Simulation summary

Task: estimate the DFT-r2SCAN result for Co<sub>2</sub>RuSn (space group Fm-3m, no. 225) (remark: without LO-TO splitting).
Answer: top zone-centre optical mode 224 1/cm

Task: estimate the DFT-r2SCAN result for MoO<sub>2</sub>Y<sub>2</sub> (space group I4/mmm, no. 139) (remark: not the ground state).
Answer: V/N 18.9 Å^3/atom

Q: What does DFT-PBEsol give for Bi2TaNbO8 (space group C2)?
A: The hole effective mass (harmonic mean over directions) is 0.682 m₀, the G<sub>Hill</sub> is 60.02 GPa, the E<sub>VRH</sub> is 158.7 GPa, the highest zone-center phonon frequency of the computed cell is 745.7 1/cm, the formation energy referenced to the C2/c phases of BiNbO<sub>4</sub> and BiTaO<sub>4</sub> is 0.512 meV atom⁻¹ and the ν<sub>VRH</sub> is 0.322.

Task: estimate the DFT-r2SCAN result for GaNV<sub>2</sub> (space group P6<sub>3</sub>/mmc, no. 194).
Answer: basal-plane resistivity due to electron-phonon scattering at 300 K 26.04 μΩ·cm, phonon contribution to the c-axis resistivity at 300 K 80.56 μΩ·cm, electron-phonon coupling parameter 0.644 and electron mean free path at 300 K 3.117 nm

Task: estimate the DFT-r2SCAN result for BiS<sub>2</sub>Se<sub>2</sub>Tl<sub>2</sub>Y (space group P2/m, no. 10).
Answer: average bond length from S to its 6 closest atoms 3.076 Å and average bond length from Se to its 6 closest atoms 3.064 Å

Task: estimate the optB86b-vdW result for Ge6STe5 (space group P-3m1) (remark: doubtful: the gap is so narrow that the bands may be inverted).
Answer: hole effective mass (harmonic mean over directions) 0.028 m₀

Task: estimate the r2SCAN+SOC result for Pt<sub>4</sub>Ta (space group I4/m, no. 87).
Answer: V/N 15.5 Å^3/atom

Task: estimate the HISS+SOC result for HgMg<sub>2</sub>Se<sub>4</sub>Zn (space group I-42m, no. 121).
Answer: theoretical band gap E<sub>g</sub> 2.40 eV

Task: estimate the DFT-r2SCAN result for ε-Ti2N (space group P42/mnm).
Answer: density ρ 4.950 g cm⁻³, mean NN distance 2.072 Å, length of lattice vector a 4.935 Å, length of lattice vector c 3.023 Å and average bond length from Ti to its 3 closest atoms 2.072 Å
In the lab, it shows a density of 4.91 g/cm³ (X-ray density) and a = 4.945, c = 3.034 Å (diffraction).

Q: What does r2SCAN+rVV10 give for I<sub>2</sub>Sn<sub>3</sub>Te<sub>2</sub> (space group C2/m, no. 12)?
A: The density ρ is 5.612 g cm⁻³, the mean NN distance is 3.054 Å, the length of lattice vector a is 14.82 Å, the lattice parameter b is 4.482 Å, the length of lattice vector c is 7.792 Å and the ∠(a, c) of the conventional cell is 98.56 deg.

Q: What does PBEsol+DMFT give for RbCrF6 (space group R-3) (-1.2% biaxial strain in the (0001) plane)?
A: The highest long-lived on-site d-electron moment in the paramagnetic (PM) phase is 0.994 μB and the max. instantaneous d moment is 1.661 μB.

Task: estimate the PET-OMAD-S (machine-learned potential) result for AlGe<sub>3</sub>Ru<sub>4</sub> (space group Im-3m, no. 229).
Answer: transverse acoustic velocity v<sub>T</sub> in polycrystalline form 3.011 km s⁻¹ and elastic-constant Debye temperature T<sub>D</sub> 423.4 K

Task: estimate the r2SCAN+D3(BJ) result for TiPtS2Se2 (space group P-3m1) (at 6 GPa).
Answer: theoretical band gap E<sub>g</sub> 0.00 eV

Q: What does PBEsol+DMFT give for FeCuC5N6O (space group I4mm) (-1.2% biaxial strain in the (001) plane)?
A: The highest long-lived on-site d-electron moment in the paramagnetic (PM) phase is 0.732 μB and the max. instantaneous d moment is 1.520 μB.

Q: What does r2SCAN+rVV10 give for InLu<sub>2</sub>S<sub>3</sub>Sc<sub>6</sub> (space group C2/m, no. 12)?
A: The V/N is 21.8 Å^3/atom.

Q: What does DFT-HSE06 give for La<sub>4</sub>O<sub>9</sub>Y<sub>2</sub> (space group P-3m1, no. 164)?
A: The theoretical band gap E<sub>g</sub> is 5.41 eV.

Task: estimate the DFT-r2SCAN result for BrCs<sub>2</sub>I<sub>5</sub>MnSr (space group I4mm, no. 107).
Answer: hole effective mass (harmonic mean over directions) 0.845 m₀, highest zone-center phonon frequency of the computed cell 160.2 1/cm and highest spin moment of any atom 4.582 μB

Task: estimate the vdW-DF3-opt1 result for AuLaSnZn<sub>2</sub> (space group I4mm, no. 107) (remark: doubtful: it includes the strain energy of another functional's geometry).
Answer: formation energy -0.54 eV per atom

Task: estimate the TM result for aluminum niobate (space group Cmmm, no. 65).
Answer: CBM effective mass 0.88 m₀

Task: estimate the HISS+SOC result for Al<sub>2</sub>As<sub>6</sub>Ga<sub>5</sub>P (space group R3m, no. 160).
Answer: V/N 22.1 Å^3/atom

Task: estimate the DFT-PBEsol result for GeMo<sub>5</sub>Si<sub>4</sub> (space group P4/mmm, no. 123) (remark: doubtful).
Answer: density of states within about 0.2 eV of the Fermi energy 1.070 states/eV per atom

Task: estimate the DFT-r2SCAN result for AgAu<sub>2</sub>LaZn<sub>2</sub> (space group P-3m1, no. 164).
Answer: basal-plane resistivity due to electron-phonon scattering at 300 K 22.05 μΩ·cm, phonon contribution to the c-axis resistivity at 300 K 50.98 μΩ·cm, electron-phonon coupling parameter 0.677 and electron mean free path at 300 K 5.372 nm

Q: What does DFT (LDA) give for potassium azide (space group R-3m, no. 166)?
A: The V/N is 18.3 Å^3/atom.
In the lab, KN3 (I4/mcm) shows a volume of 16.62 Å³/atom (diffraction).

Q: What does DFT-HSE06 give for CSc<sub>3</sub> (space group R-3m, no. 166)?
A: The theoretical band gap E<sub>g</sub> is 0.00 eV.

Q: What does HSE06+D3(BJ) give for MoS<sub>5</sub>SeTi<sub>2</sub> (space group Cm, no. 8)?
A: The formation energy is -1.20 eV per atom.

Q: What does PET-OMat-S (machine-learned potential) give for L12 CoNi<sub>3</sub> (space group Pm-3m, no. 221) (biaxially strained by +2.4% in the (001) plane, cell otherwise fixed)?
A: The E<sub>strain</sub> is 15.12 meV atom⁻¹ and the average in-plane stress (tensile positive) is 8.933 GPa.

Task: estimate the SCAN result for Be<sub>2</sub>SeTe<sub>3</sub>Zn<sub>2</sub> (space group C2, no. 5) (remark: doubtful: it includes the strain energy of another functional's geometry).
Answer: formation energy -0.54 eV per atom

Q: What does DFT-r2SCAN give for Si<sub>7</sub>Sn (space group R3m, no. 160) (lattice parameters set to GeSi<sub>7</sub> values)?
A: The density of states within about 0.2 eV of the Fermi energy is 0.066 states/eV per atom.

Task: estimate the DFT-r2SCAN result for ZrSc3Mo6Cr2 (space group R3m).
Answer: V/N 17.3 Å^3/atom

Task: estimate the HISS+SOC result for Ta3Pt (space group Pm-3n).
Answer: density of states within about 0.2 eV of the Fermi energy 0.752 states/eV per atom

Task: estimate the DFT-HSE06 result for As<sub>4</sub>In<sub>2</sub>MgSn (space group I-42m, no. 121) (under biaxial strain of +1.5% in the (001) plane) (remark: without LO-TO splitting).
Answer: top zone-centre optical mode 278 1/cm

Task: estimate the r2SCAN+D3(BJ) result for La4O2Te3S (space group Cm).
Answer: theoretical band gap E<sub>g</sub> 0.92 eV